Simulation summary

The Al_Zn defect (site 2 of 4) in trigonal Mg2 S3 Se3 Zn4 [P3m1, no. 156] (1/12 substitution) was studied in PET-OMat-S (machine-learned potential), where its substitutional energy equals 0.3 eV.
Within revPBE, a (100)-oriented surface of monoclinic Ge1 N2 O1 Si1 [P21, no. 4] (t_film = 9.7 Å) is found to have an E_vac − E_VBM of 6.6 eV.
tetragonal Cd2 S1 Se1 [P-4m2, no. 115] was studied in PBE, where its crystal density equals 4.992 g/cc, its mean nearest-neighbour (NN) spacing equals 2.607 Å, its mean bond length at the Se site for 4-fold coordination equals 2.670 Å and its mean bond length at the S site for 4-fold coordination equals 2.587 Å.
A (110)-oriented surface of B2 cesium hydride (t_film = 5.4 Å) was studied in PBEsol, where its E_vac − E_VBM equals 2.9 eV.
Within PBE, monoclinic Ga8 La1 Na1 [C2/m, no. 12] is found to have a cell parameter a of 11.60 Å, a cell length b of 4.429 Å, a unit-cell edge length c of 8.840 Å, a crystal density of 5.653 g/cc, a mean nearest-neighbour (NN) spacing of 2.713 Å and an angle between the a and c axes of the conventional cell of 111.4 degrees.
Within PBEsol, zinc-blende SiGe [F-43m, no. 216] is found to have a modulus of rigidity (Hill average) of 57.41 GPa, a Hill-averaged Young's modulus of 139.2 GPa, a Poisson's ratio from the Hill-averaged bulk and shear moduli of 0.213, a longitudinal acoustic velocity (polycrystalline average) of 6.322 km s⁻¹, a polycrystalline shear wave velocity of 3.819 km s⁻¹ and a Debye temperature from elastic wave velocities of 453.8 K.
A 2D sheet of tetragonal Cu1 O2 Sn1 [P4mm, no. 99] (number of layers: 1) was studied in LDA+U (remark: doubtful), where its density of states within about 0.2 eV of the Fermi energy equals 0.271 states/eV per atom.
A 2D sheet of monoclinic S3 Se1 Sn4 [Pm, no. 6] (number of layers: 1) was studied in rev-vdW-DF2 (remark: doubtful), where its E_vac − E_VBM equals 4.5 eV.
Within r2SCAN, a 2D sheet of monoclinic Mo1 Se4 Ta1 [Cm, no. 8] (2-layer) is found to have a workfunction of 5.6 eV.
Within PBE, the (110) surface of diamond-cubic Ge [Fd-3m] (8.0 Å film, hydrogen-capped) is found to have a theoretical minimum direct energy gap of 1.105 eV.
Within PBEsol, the P_O defect (site 7 of 8) in monoclinic O4 Si1 Sn1 [P21, no. 4] (1/16 substitution) is found to have a net spin magnetisation per cell of 1 μ_B and a largest on-site spin moment of 0.317 μ_B.
The (11-20) surface of Al2Cu [P-3m1] (7.1 Å film) was studied in EAM (force field), where its specific surface energy equals 1.3 J m⁻².
Within WC, tetragonal titanium diantimonide [I4/mcm, no. 140] is found to have a density of states within about 0.4 eV of the Fermi energy of 0.443 states/eV per atom.
A 2D sheet of hexagonal zirconium diselenide [P63/mmc, no. 194] (3-layer) was studied in PBE+D3(BJ), where its CBM depth below vacuum equals 5.7 eV. Experiment gives ZrSe2 (P-3m1) an electron affinity of 5.02 eV ((001) face, photoemission threshold minus known band gap).
The Ge_As defect in tetragonal As1 Be1 Li1 [P4/nmm, no. 129] (1/8 substitution) was studied in PBEsol, where its theoretical widest DOS gap near the Fermi level E_F equals 0.656 eV and its theoretical E_LUMO − E_HOMO equals 0.000 eV.
A (100)-oriented surface of monoclinic Ge4 S3 Se5 [C2, no. 5] (t_film = 10.2 Å) was studied in LDA (remark: doubtful: it includes the strain energy of another functional's geometry), where its specific surface energy equals 0.4 J m⁻².
Within MACE-MPA-0 (machine-learned potential), a (100)-oriented surface of orthorhombic B4 V3 [Immm, no. 71] (t_film = 4.4 Å) is found to have a specific surface energy of 3.6 J m⁻².
Within LDA, a (10-10)-oriented surface of trigonal In6 N5 P1 [P31m, no. 157] (t_film = 10.9 Å) is found to have a theoretical minimum direct energy gap of 0.481 eV.
Within HSE06, a 2D sheet of Mo2 S3 Te1 is found to have a theoretical band gap of 1.9 eV.
Within PBE, cubic Ni3 Pt1 Si4 Ti4 [P-43m, no. 215] is found to have a bulk modulus B_0 of 158 GPa.
trigonal Al10 Mo1 W1 [P312, no. 149] was studied in PBEsol, where its density of states within about 0.4 eV of the Fermi energy equals 0.194 states/eV per atom.
Within WC, a (010)-oriented surface of orthorhombic indium antimonide [Pmmn, no. 59] (t_film = 15.2 Å) is found to have a density of states within about 0.2 eV of the Fermi energy of 0.546 states/eV per atom.
A neutral F vacancy in Rb2IrF6 [P-3m1] (27-atom cell, from the pure elements) was studied in PBE, where its defect formation enthalpy ΔH_f equals 3.8 eV.
A (0001)-oriented surface of gray antimony (Sb) (t_film = 18.4 Å) was studied in PBEsol, where its specific surface energy equals 0.3 J m⁻².
A sheet of SnGeSeTe [Pm] (1 layer) was studied in rev-vdW-DF2, where its CBM effective mass equals 1.38 m₀.
Within MACE-MPA-0 (machine-learned potential), tetragonal Cl1 I1 K2 Na2 O1 [I4mm, no. 107] is found to have an excess enthalpy over a mechanical mixture of I4/mmm K2Na2OI2 and I4/mmm K2Na2OCl2 of 7.810 meV/atom.
Within HSE06@PBE, the neutral Mg_i defect in trigonal Mg6 S5 Se1 [P3m1, no. 156] (supercell of 36 atoms) is found to have a theoretical widest DOS gap near the Fermi level E_F of 2.709 eV and a theoretical E_LUMO − E_HOMO of 1.278 eV.
A (001)-oriented surface of β-GaAlO3 (t_film = 16.8 Å) was studied in PBE+D4 (remark: doubtful: it includes the strain energy of another functional's geometry), where its specific surface energy equals 2.4 J m⁻².
Within r2SCAN, the (11-20) surface of ScAlN2 [R3m] (9.8 Å film) is found to have a CBM depth below vacuum of 2.0 eV.
A (110)-oriented surface of cubic aluminum nitride [F-43m, no. 216] (t_film = 6.2 Å) was studied in BLYP (remark: doubtful: it includes the strain energy of another functional's geometry), where its specific surface energy equals 2.2 J m⁻².
Within WC, tetragonal Mn1 O6 Sr2 Ti1 [P4/mmm, no. 123] (remark: not the ground state; doubtful: it includes the strain energy of another functional's geometry) is found to have a ΔE_f of -2.8 eV atom⁻¹.
Within LDA, the neutral v_V defect in hexagonal Mo1 N2 V1 [P-6m2, no. 187] (supercell of 32 atoms) is found to have a density of states within about 0.4 eV of the Fermi energy of 0.478 states/eV per atom.